DFT results

Within optB88-vdW, ordered CuI$_{0.25}$Cl$_{0.75}$ [P-43m] ((111) plane strained biaxially by -2%) is found to have a hole mass (harmonic mean over directions) of 0.681 m_e, an energy relative to the unstrained cell of 3.732 meV/atom and a mean in-plane stress, positive in tension of -1.207 GPa.

Cd$_{5}$HgS$_{3}$Te$_{3}$ [P3m1] ((11-20) plane strained biaxially by -1%) was studied in DFT-r2SCAN, where its volume equals 30.0 Å³/atom.

Within rev-vdW-DF2, O$_{6}$ReW [Pmma] is found to have a density of 7.713 g/cm³, a mean distance to the nearest neighbour of 1.821 Å, a lattice constant a of 3.776 Å, a lattice constant b of 3.786 Å, a lattice constant c of 14.04 Å and a mean distance from the Re site to its 5 nearest neighbours of 1.888 Å.

Measurements on Ru (P63/mmc) find a bulk modulus of 320.8 GPa (298 K, isothermal). Within EAM (force field), fcc ruthenium is found to have a bulk modulus of 326 GPa.

GeMnSeTe [R3m] was studied in DFT-PBEsol (remark: not the ground state), where its volume equals 22.2 Å³/atom.

MoAl [R-3m] was studied in DFT-PBE, where its volume equals 15.7 Å³/atom.

Within MACE-MPA-0 (machine-learned potential), CoCuNb$_{6}$ [Pm-3] is found to have a shear modulus (Hill average) of 67.85 GPa, a Young's modulus (Hill average) of 180.3 GPa, an elastic constant C11 of 320.2 GPa, an elastic constant C12 of 103.2 GPa, an elastic constant C44 of 49.07 GPa and a Poisson's ratio (Hill average) of 0.329.

Within SevenNet-l3i5 (machine-learned potential), Lu2Sn2O7 [C2/m] is found to have a formation energy of -2.49 eV/atom.

InGa2BN4 [P3m1] (at 4 GPa) was studied in PBE0@PBE, where its computed smallest direct gap equals 2.783 eV.

Within DFT-r2SCAN, Al$_{4}$Ga$_{3}$N$_{8}$Y [Cm] is found to have a volume of 11.7 Å³/atom.

Se$_{8}$Sn$_{3}$Ta [P2/m] ((010) plane strained biaxially by -1%) was studied in DFT (LDA), where its computed band gap equals 0.00 eV.

Within vdW-DF-C09, Ag$_{2}$AuI$_{3}$ [Cmcm] (remark: doubtful: it relaxed to a cell whose proportions differ from the given one's by over 8%) is found to have a volume of 27.7 Å³/atom.

Within DFT (LDA), S$_{5}$Se$_{5}$Sn$_{3}$Ti$_{2}$ [P3m1] is found to have a formation energy of -0.79 eV/atom.

HfTa2C3 [C2/m] (-1.5% uniaxial strain along [010]) was studied in DFT-PBE, where its lattice constant a equals 5.557 Å, its lattice constant b equals 9.455 Å, its lattice constant c equals 5.567 Å, its density equals 13.86 g/cm³, its mean distance to the nearest neighbour equals 2.241 Å and its shortest distance from Hf to its first shell of neighbours equals 2.273 Å.

Measurements on InN (P63mc) find a Knoop hardness of 1140 kgf/mm² (wurtzite) and a Debye temperature of 660 K (wurtzite, calorimetric, calorimetry). Measurements on InN (P63mc) find a C44 of 55 GPa (film, grazing-incidence inelastic x-ray scattering). Within optB88-vdW, InN (indium nitride) (remark: doubtful) is found to have an elastic constant C44 of 43.84 GPa, a Poisson's ratio (Hill average) of 0.319, a Vickers hardness (empirical estimate) of 7.555 GPa, a longitudinal speed of sound in a polycrystal of 5.352 km/s, a transverse speed of sound in a polycrystal of 2.760 km/s and an elastic Debye temperature of 363.0 K.

Within HSE06@PBE, an ultrathin sheet of AsBrW (strained +0.5% along both in-plane axes) (remark: doubtful) is found to have an electron affinity of 4.67 eV.

PbCdSSe [P4/mmm] was studied in DFT-PBE, where its volume equals 25.5 Å³/atom.

Sb6SeTe8 [Cm] (+1.2% shear strain between [010] and [001]) was studied in PBE+D3(BJ) (remark: doubtful: the gap is so narrow that the bands may be crossed or inverted), where its computed smallest direct gap equals 0.103 eV.

Within r2SCAN+rVV10, HfPt$_{2}$Si [P2$_{1}$/m] is found to have a density of states within about 0.2 eV of the Fermi level of 0.399 states/eV per atom.

Within optB88-vdW, WC-type vanadium nitride [P-6m2] (remark: doubtful) is found to have a density of states within about 0.2 eV of the Fermi level of 0.169 states/eV per atom.

Pb$_{3}$Si$_{3}$Sn$_{2}$ [Cm] was studied in DFT-PBEsol, where its formation energy equals 0.33 eV/atom.

Within PET-OMAD-S (machine-learned potential), ordered YSc$_{0.5}$Ga$_{0.5}$N$_{2}$ [R-3m] is found to have a shear modulus (Hill average) of 71.71 GPa, a Young's modulus (Hill average) of 189.9 GPa, an elastic constant C11 of 312.3 GPa, an elastic constant C12 of 136.5 GPa, an elastic constant C13 of 94.75 GPa and an elastic constant C33 of 345.2 GPa.

Within DFT-PBEsol, Cl$_{6}$LaY [P-6] ((0001) plane strained biaxially by +1%) is found to have a volume of 24.5 Å³/atom.

As measured, TiO2 (P42/mnm) has a C33 of 484 GPa (single crystal, 300 K), a C44 of 125 GPa (rutile, single crystal, 293 K), a Poisson's ratio of 0.27 (rutile, ceramic, fully dense), a longitudinal speed of sound of 9.253 km/s (rutile, single crystal, 298 K, Hill average from single-crystal constants, ultrasonic pulse), a transverse speed of sound of 5.137 km/s (rutile, single crystal, 298 K, Hill average from single-crystal constants, ultrasonic pulse) and a Debye temperature of 758 K (rutile). Within DFT-PBE, rutile TiO2 [P42/mnm] is found to have an elastic constant C33 of 471.5 GPa, an elastic constant C44 of 114.8 GPa, a Poisson's ratio (Hill average) of 0.276, a longitudinal speed of sound in a polycrystal of 9.232 km/s, a transverse speed of sound in a polycrystal of 5.133 km/s and an elastic Debye temperature of 772.8 K.